Simulation summary

Calculations on TiFe3O6 [R3, rhombohedral] (+2% (0001) biaxial strain) with PBE yield an average volume per atom of 11 Å³ per atom. With r2SCAN, we obtain for RbZn2BO3Br2 [R32] an orientationally averaged effective hole mass (harmonic average) of 2.122 m_0. Calculations on CuC6 [P6/mmm] with r²SCAN+rVV10 yield an average volume per atom of 9 Å³ per atom. Calculations on GeTi2O6 [C222, orthorhombic] with PBE yield a mass density of 2.519 g/cm3, an average nearest-neighbour interatomic distance of 1.791 Å, a length of lattice vector a of 5.708 Å, a lattice constant b of 9.792 Å, a lattice constant c of 6.235 Å and an average distance from the Ti site to its 4 nearest neighbors of 1.818 Å. With PBEsol, we obtain for Co8Si3Ge [Pm, monoclinic] (ε_[010] = -1%, uniaxial) a length of lattice vector a of 4.856 Å, a lattice constant b of 3.655 Å, a lattice constant c of 7.047 Å, a mass density of 8.342 g/cm3, an average nearest-neighbour interatomic distance of 2.287 Å and a shortest center-to-vertex distance in the Ge coordination polyhedron of 2.307 Å. With r2SCAN, we obtain for NbAs [I41md] (on the lattice of NbP) an incompressibility of 257 GPa. When NbAs (tetragonal, I41md) is measured, the bulk modulus is 179.6 GPa (powder, 300 K, high-pressure XRD). Calculations on HfTi3O8 [Pmmm] with PBE (remark: doubtful) yield an electron effective mass of 0.98 m_0. With MS2, we obtain for Ag3Pt [Pm-3m, cubic] (biaxially strained by +2.25% in the (001) plane, cell otherwise fixed) a calculated E_gap of 0.0 eV. Calculations on In2AlP2As [P3m1, trigonal] (at 1 gigapascals) with PBE (remark: doubtful) yield a mean clamped-ion dielectric constant of 10.85 and an isotropically averaged refractive index n(λ → ∞) of 3.293. Calculations on SrAl2ZrO6 [R32] with PBE (remark: doubtful: it includes the strain energy of another functional's geometry) yield a formation energy of -3.1 eV/atom. With PBEsol, we obtain for CsCl-type PbTe a calculated E_gap of 0.0 eV. As measured, PbTe (Fm-3m) has a band gap of 0.3 eV (approximate). With PET-OMAD-S (machine-learned potential), we obtain for cubic Laves phase MgZn2 (initial structure: Fd-3m) a total-energy difference E − E_P63/mmc of 10.27 meV/atom. With PBEsol, we obtain for fcc Cu a mass density of 9.306 g/cm3, an average nearest-neighbour interatomic distance of 2.522 Å, a length of lattice vector a of 3.566 Å and a closest interatomic contact involving copper of 2.522 Å. Experimentally, Cu (Fm-3m) has a density of 8900 kg/m³, or 8.9 g/cm³ (300 K) and a = 3.615 Å (face-centered cubic, 300 K). Calculations on HfPtSe4 [P2/m, monoclinic] (+1.5% (100) biaxial strain) with PBE+D3(BJ) yield a ΔE vs. the undeformed cell of 3.379 meV/atom and an average in-plane stress (σxx + σyy)/2 (tensile > 0) of 1.659 GPa. Calculations on HfZrO4 [P-4m2, tetragonal] (ε_[100] = +2%, uniaxial) with PBE (remark: doubtful) yield an orientationally averaged effective hole mass (harmonic average) of 1.259 m_0. Calculations on half-Heusler TiCoSb [F-43m] (+2.4% uniaxial strain along [110]) with PBEsol (remark: without LO-TO splitting) yield a highest Γ-point phonon frequency of 264 cm⁻¹. In the lab, unstrained TiCoSb (half-Heusler, F-43m) shows a highest zone-centre phonon of 264 cm⁻¹ (300 K, Raman spectroscopy).